Calculated properties

Task: estimate the r²SCAN result for CuGaS2 (P3m1) (remark: doubtful: the average over energy may be far from the value at the Fermi level itself, and can even change the other way).
Answer: density of states within about 0.2 eV of the Fermi level 0.094 states/eV per atom

Task: estimate the PBEsol result for Co2NiPtGe2Si2 (Pmm2, no. 25).
Answer: lattice constant a 3.108 Å, lattice constant b 3.327 Å, lattice constant c 9.775 Å, density 9.415 g/cm³ and mean distance to the nearest neighbour 2.366 Å

Q: What does PET-OMAD-S (machine-learned potential) give for cubic K2TeCl6 (Fm-3m, no. 225)?
A: The volume is 29 Å³ per atom.
In the lab, it shows a volume of 28.96 Å³/atom (diffraction).

Task: estimate the PBEsol result for YAlO3 (R3m).
Answer: static permittivity 12
Experiment gives YAlO3 (Pnma) a static permittivity of 16 (300 K, at 10 GHz).

Q: What does PBE give for Ge3Pb3C2 (R3m, no. 160)?
A: The volume is 22 Å³ per atom.

Task: estimate the PBEsol result for a sheet of Hf3NbSe8.
Answer: work function 5.1 eV

Q: What does HSE06+D3(BJ) give for rhombohedral Al4C3 (R-3m, no. 166) (+3.6% biaxial strain in the (11-20) plane)?
A: The computed smallest direct gap is 2.536 eV.

Q: What does PBEsol give for Ba2GaSbO6 (P4/mmm, no. 123) (remark: doubtful)?
A: The density of states within about 0.2 eV of the Fermi level is 0.011 states/eV per atom.

Task: estimate the PET-OMat-S (machine-learned potential) result for CuAu-I-type PtMn (+1.5% shear strain between [100] and [001]) (remark: doubtful: it relaxed to a cell whose proportions differ from the given one's by over 8%).
Answer: energy relative to the unstrained cell 0.958 meV/atom and shear stress 1.347 GPa

Task: estimate the PBEsol result for Ti6MgAlC2 (P4/mmm, no. 123) (remark: without LO-TO splitting).
Answer: top optical phonon 687 cm⁻¹

Q: What does PBE give for a sheet of InGaSTe2 (on the lattice of InSbSTe2)?
A: The density of states within about 0.2 eV of the Fermi level is 0.412 states/eV per atom.

Task: estimate the MACE-MPA-0 (machine-learned potential) result for La2FeAlO6 (C2/m, no. 12) (remark: without LO-TO splitting).
Answer: top optical phonon 587 cm⁻¹

Q: What does PBE give for ZrHfO4 (P21212) (remark: doubtful)?
A: The hole mass (harmonic mean over directions) is 2.404 m_e.

Task: estimate the RPBE result for Ba2AlTaO6 (Fm-3m, no. 225) (started as Fm-3m).
Answer: Poisson's ratio (Hill average) 0.240, longitudinal speed of sound in a polycrystal 6.146 km/s, transverse speed of sound in a polycrystal 3.595 km/s and elastic Debye temperature 501.5 K

Q: What does PBE give for wurtzite ZnS (P6_3mc, no. 186) (-1% biaxial strain in the (0001) plane)?
A: The volume is 20 Å³ per atom.
Experimentally, unstrained ZnS (P63mc) has a volume of 19.81 Å³/atom (diffraction).

Task: estimate the PBE result for a 2D sheet of ZrSnS4 (+1% uniaxial strain in its plane, at right angles to a shortest lattice vector) (remark: doubtful: the gap is so narrow that the bands may be inverted).
Answer: hole mass (harmonic mean over directions) 0.345 m_e